DFT results

| crystal | method | bulk modulus by the RPA [GPa] | measured |
|---|---|---|---|
| delta-NW | the RPA on the bulk modulus (on r2SCAN's orbitals) | 396 | bulk modulus 383 GPa |